Crystal & Symmetry & Method & Energy of formation [eV per atom] & observed \\
\hline
NaIO3 & Pnma & PBE & -0.87 & formation enthalpy = -481.8 kJ/mol, or -0.9987 eV/atom (298.15 K, National Bureau of Standards evaluation of thermochemical measurements) \\